Comparing methods with experiment: formation energy

austenitic Ni2MnGa
- calculated, DFT-LDA: -0.206 eV/atom
- calculated, HSE: -0.466 eV/atom
- calculated, PBE0: -0.487 eV/atom
- measured: -119 kJ/mol, or -0.309 eV per atom (formation enthalpy, give or take 0.04, by high-temperature direct reaction calorimetry)

beta-NiS
- calculated, DFT-LDA: -0.576 eV/atom
- calculated, GGA-PBE: -0.369 eV/atom
- calculated, HSE: -0.58 eV/atom
- measured: -82 kJ/mol, or -0.425 eV/atom (formation enthalpy, millerite, 298.15 K)

rock-salt MnS
- calculated, HSE: -1.171 eV/atom
- calculated, GGA-PBE: -0.525 eV/atom
- calculated, PBE0: -1.185 eV/atom
- measured: -51.2 kcal/mol, or -1.11 eV/atom (formation enthalpy, α, 298 K)
- measured: -207.1 kJ/mol, or -1.073 eV/atom (formation enthalpy, 298 K, HF solution calorimetry)
- measured: -49 kcal/mol, or -1.06 eV/atom (formation enthalpy, alabandite, 298 K)

Ni2B (I4/mcm)
- calculated, DFT-LDA: -0.362 eV/atom
- calculated, GGA-PBEsol: -0.353 eV/atom
- calculated, GGA-PBE: -0.291 eV/atom
- measured: -63.8 kJ/mol, or -0.22 eV/atom (formation enthalpy, tetragonal, 298 K)

Ti2Ga (P63/mmc)
- calculated, DFT-LDA: -0.468 eV/atom
- calculated, r²SCAN: -0.46 eV/atom
- calculated, GGA-PBEsol: -0.446 eV/atom
- measured: -117 kJ/mol, or -0.4042 eV/atom (formation enthalpy, powder, 298 K, direct synthesis calorimetry)

NaTl (Fd-3m)
- calculated, r²SCAN: -0.166 eV/atom
- calculated, GGA-PBEsol: -0.136 eV/atom
- calculated, GGA-PBE: -0.118 eV/atom
- measured: -37.6 kJ/mol, or -0.195 eV/atom (formation enthalpy, B32)
- measured: -33.08 kJ/mol, or -0.1714 eV/atom (formation enthalpy, 298 K)
- measured: -37.65 kJ/mol, or -0.1951 eV/atom (formation enthalpy, quoted from Kubaschewski)

YF3 (Pnma)
- calculated, GGA-PBE: -4.112 eV/atom
- measured: -1718.8 kJ/mol, or -4.4535 eV/atom (formation enthalpy, 298 K)

Zr2Ni7 (C2/m)
- calculated, r²SCAN: -0.402 eV/atom
- calculated, GGA-PBE: -0.441 eV/atom
- calculated, GGA-PBEsol: -0.458 eV/atom
- measured: -365.4 kJ/mol, or -0.4208 eV/atom (formation enthalpy, 298 K, direct synthesis calorimetry)
- measured: -366 kJ/mol, or -0.421 eV per atom (formation enthalpy, by direct synthesis calorimetry)
- measured: -413.4 kJ/mol, or -0.4761 eV/atom (formation enthalpy, powder, calorimetry)